DFT results

In<sub>5</sub>BSbPAs<sub>4</sub> (space group Pm, monoclinic) / DFT-PBE / volumetric mass density 5.283 g/cm3 / mean distance to the closest neighbouring atom 2.487 Å / cell parameter a 7.411 Å / cell length b 4.219 Å / lattice constant c 10.43 Å / interaxial angle β in the conventional cell 90.86 °
N-phase sodium niobate / DFT-PBEsol / volume 12.0 A^3/atom [expt.: volume = 11.93 Å³/atom (84 K, diffraction)]
Ga<sub>2</sub>SeS, two-dimensional (2D) nanosheet / DFT-r2SCAN (remark: doubtful) / hole effective mass (harmonic mean over directions) 2.696 m_e
rutile titanium dioxide (space group P4<sub>2</sub>/mnm, tetragonal), -3% biaxial strain in the (100) plane / GFN1-xTB (tight binding) / volume 9.0 A^3/atom [expt.: unstrained TiO2 (P42/mnm): volume = 10.39 Å³/atom (diffraction)]